First-principles data

GaPO4 [C2221] / r2SCAN meta-GGA / V/N 14 Å3/atom; vs experimental value: volume 13.89 Å³/atom (diffraction)
Mg2Cd4SeSTe4 [Cm, No. 8] / HSE06 hybrid DFT / ΔE_f -0.8 eV per atom
full-Heusler Co2FeAl, -1% biaxial strain in the (001) plane / r2SCAN meta-GGA / calculated energy band gap 0.0 eV
Hf2TiO6 [C2/m, No. 12] / DFT (PBEsol) / m_e* 1.70 m₀
Mg3ZnTe4 [Cm] / BEEF-vdW / calculated energy band gap 1.6 eV
TlNaTeBr4Cl2 [C2, No. 5], on the lattice of KNaTeBr4Cl2 / HSE06 hybrid DFT / average nearest-neighbor distance 2.728 Å / mean Tl-site bond distance (CN = 6) 3.327 Å
ordered Sr0.5Ca0.5S2 [P2/c, No. 13] / r2SCAN meta-GGA / m_e* 0.69 m₀
Ta4Nb3 [P6/mmm, No. 191], -3.6% biaxial strain in the (0001) plane, other dimensions held / r2SCAN meta-GGA / lowest Γ-point phonon frequency excluding acoustic modes (imaginary reported as negative) 94.02 cm⁻¹
Pt2S2SeTe [Pm, No. 6] / optB88-vdW / DOS within ~0.2 eV of E_F 0.191 states/eV per atom
Sr2Mn2OTe2F2 [I4/mmm, No. 139], -1.5% uniaxial strain along [110] / EV93 / largest on-site spin moment 4.220 μB
Ca2AuMg [P4/mmm, No. 123] / DFT (PBEsol) / θ_D from elastic constants 217.1 K
La4AuAl [P4/mmm, No. 123] / DFT (PBEsol) / V/N 28 Å3/atom
RbLiCaTe2 [I-4m2, No. 119] / optPBE-vdW / ΔE_f -1.3 eV per atom
4H-SnS2, +2.25% shear strain between [1-100] and [11-20] / HISS+SOC / calculated energy band gap 2.5 eV; vs experimental value: unstrained SnS2 (4-layer polytype, P63mc): band gap 2.22 eV (optical absorption)
TaSe2 [P-6m2, No. 187], -3% biaxial strain in the (0001) plane / r2SCAN+D3(BJ) / lowest Γ-point phonon frequency excluding acoustic modes (imaginary reported as negative) 14.76 cm⁻¹
Bi2O2Te [I4/mmm, No. 139], +1.6% biaxial strain in the (110) plane / r2SCAN meta-GGA / lattice constant a 4.002 Å / unit-cell parameter c 13.00 Å / calculated density 9.217 g/cc / average nearest-neighbor distance 2.569 Å / shortest O–neighbor distance in the first coordination shell 2.349 Å / maximum first-shell bond length around oxygen 2.349 Å; vs experimental value: unstrained Bi2O2Te (tetragonal layered, I4/mmm): a = 3.98, c = 12.7 Å
WTaMo4 [Cmmm] / EAM (force field) / polycrystalline shear modulus in the Voigt-Reuss-Hill approximation 117.1 GPa / E_VRH 306.6 GPa / Poisson's ratio ν_H in the Hill approximation 0.309 / polycrystalline P-wave velocity 5.731 km s⁻¹ / transverse wave speed c_T in a polycrystalline solid 3.010 km s⁻¹ / θ_D from elastic constants 397.5 K
LaAuZn3 [I4mm, No. 107] / r2SCAN meta-GGA / V/N 20 Å3/atom
WRh [P4/mmm, No. 123] / r2SCAN meta-GGA / V/N 15 Å3/atom
InN [F-43m, No. 216] / r2SCANh / V/N 15 Å3/atom; vs experimental value: InN (P63mc): volume 15.39 Å³/atom (diffraction)
C5P4 [R3c, No. 161], at 1.5 GPa / r2SCAN+D3(BJ) / calculated smallest direct gap 2.452 eV
Rb2LiIrBr6 [P-3m1, No. 164], on the lattice of Cs2LiIrBr6 / DFT (PBEsol) / lowest Γ-point phonon frequency excluding acoustic modes (imaginary reported as negative) 12.83 cm⁻¹ / orientationally averaged electronic relative permittivity ε_r,∞ 3.480 / n_∞ (orientational average) 1.865 / birefringence n_∥ − n_⊥ relative to the optic axis -0.006
HfMnGe [P-62m] / HSE06 hybrid DFT / net spin moment 1.0 μB/atom
Mg3HgO4 [Cmmm] / DFT (PBEsol) / θ_D from elastic constants 448.1 K
MgCdGe2As4 [I-4], -1% uniaxial strain along [100] / DFT (PBEsol) / E_strained − E_unstrained 0.392 meV per atom / longitudinal stress in uniaxial tension (+) or compression (−) -0.502 GPa
RbTaF6 [Fm-3m, No. 225], +3% uniaxial strain along [111] / r2SCAN meta-GGA / calculated energy band gap 7.3 eV
Sc2LaBiO6 [Cc, No. 9] / DFT (PBEsol) (remark: doubtful) / m_h* (harmonic average over directions) 5.041 m₀
rock-salt HfC [Fm-3m] / DFT-LDA / V/N 12 Å3/atom
In2Al2GaN4As [Imm2, No. 44] / r2SCAN+D3(BJ)-ATM+SOC / V/N 14 Å3/atom
BaMgSO [Cmcm, No. 63] / EV93 / m_h* (harmonic average over directions) 0.892 m₀
YNi3Zn2 [P6/mmm, No. 191] / DFT (PBEsol) / V/N 14 Å3/atom
NiPdIn4 [P4/mmm, No. 123] / r2SCAN meta-GGA / V/N 21 Å3/atom